DFT results

Within r2SCAN, for the best-conducting or the mean polarisation, La$_2$MgCu$_2$ in Cmmm, No. 65 (wavelength: 633, thickness: 10) is found to have an energy of the lowest-lying plasmon mode for the most conducting or the mean polarization of 11.58 eV.
K2TeI4 in P4/mmm was studied in HSE06, where its computed E$_{gap}$ equals 1.5 eV.
stannous iodide in Pmmn, No. 59 was studied in optB86b-vdW, where its net magnetization equals 0.0 μB/atom.
Within PBEsol, Au$_4$Sn$_5$ in I4/m, No. 87 (wavelength: 633, thickness: 10) is found to have a volume-normalized absorption cross-section of a small spherical particle in water, averaged over λ = 700–1350 nm of 2.9 μm² per μm³ and a mean imaginary relative permittivity ε″ due to interband transitions in the 800–2500 nm range of 62.9.
ZrFeSi in Pnma, No. 62 was studied in PBE, where its transport spin polarisation P$_t$ (negative for minority spin) equals 0.0 %.
Within r2SCAN+rVV10, Na8PdBi7Sb2 in Pm is found to have an energy above the convex hull of competing phases of 22 meV/atom.
Within r2SCAN, PbBi$_{12}$O$_{20}$ in I23, No. 197 is found to have a density ρ of 9.25 g/cm3, an energy above the convex hull of competing phases of 7 meV/atom and a cohesive energy E$_c$ of 3.89 eV/atom.
Within r2SCAN+rVV10, CaLa$_3$ in Pm$\bar{3}$m, No. 221 is found to have an E$_f$ of 0.1 eV/atom.
Within r2SCAN, CaYRu$_4$Si$_4$ in P4/mmm, No. 123 is found to have a net magnetization of 0.0 μB/atom.
Within PBEsol, from the optical spectrum, NiPdSb2 in P-3m1 (wavelength: 300, thickness: 10) is found to have a Drude plasma frequency of 5.91 eV.
Bi$_4$AlB$_{11}$S$_{24}$ in P1, No. 1 was studied in r2SCAN+rVV10, where its atomic volume equals 22 Å³/atom.
Be$_2$Zn$_2$P$_3$ in I$\bar{4}$m2, No. 119 was studied in PBEsol, where its resistivity of a square wire of width 8 nm at 300 K equals 50.5 uOhm cm.
Within r2SCAN+rVV10, NaMnAs in P4/nmm is found to have an E$_f$ of -0.7 eV/atom.
HfTiBN in Cmcm was studied in r2SCAN, where its density ρ equals 9.41 g/cm3, its energy above the convex hull of competing phases equals 9 meV/atom, its cohesive energy E$_c$ equals 6.95 eV/atom and its N(E$_F$) equals 0.34 per eV per atom.
Within r2SCAN+rVV10, Cd$_3$SnSe$_5$ in P1, No. 1 is found to have a density ρ of 5.55 g/cm3, an energy above the convex hull of competing phases of 35 meV/atom and a cohesive energy E$_c$ of 2.93 eV/atom.
Within at 0 K, the Pockels tensor, LaH$_2$Se$_2$Cl in P2$_1$/m, No. 11 is found to have a maximum clamped Pockels coefficient r^S of 0.00 pm/V, a maximum clamped n³r/ε (ε along the applied field) of 0.00 pm/V and a n³r^S in the optimum orientation of 0.0 pm/V.
Within r2SCAN, averaged at 300 K, Li$_2$TlBO$_3$ in Pmmn, No. 59 is found to have an avg. m$_h$* of 0.66 mₑ.
Cs$_2$GeSe$_4$ in C2/m, No. 12 was studied in HSE06, where its computed direct gap E$_g$^dir equals 2.66 eV.
lithium metathiogermanate in Cmc2$_1$, No. 36 (temperature: 300) was studied in r2SCAN, where its proportion of heat-carrying phonon scattering due to four-phonon interactions in an r2SCAN BTE calculation at 300 K equals 16 % and its phonon MFP at 50% of cumulative κ$_L$ at 300 K from the Boltzmann transport equation with r2SCAN equals 45.7 nm.
TiW$_2$ in I4/mmm, No. 139 was studied in anisotropic Eliashberg theory in PBEsol, where its superconducting critical temperature T$_c$ (anisotropic Migdal–Eliashberg) equals 2.4 K.
BaAgAuSe$_2$ in I$\bar{4}$m2, No. 119 was studied in r2SCAN+rVV10, where its E$_f$ equals -0.9 eV/atom.
HgCdAsBr in Pmma was studied in r2SCAN+D4, where its net magnetization equals 0.0 μB/atom.
Within HSE06, K2TeI6 in P21/c is found to have a computed E$_{gap}$ of 2.2 eV. Experiment gives it an optical gap of 1.38 eV (optical).
Within HSE06, Sn3Se2S4 in P-3m1 is found to have a computed direct gap E$_g$^dir of 1.39 eV.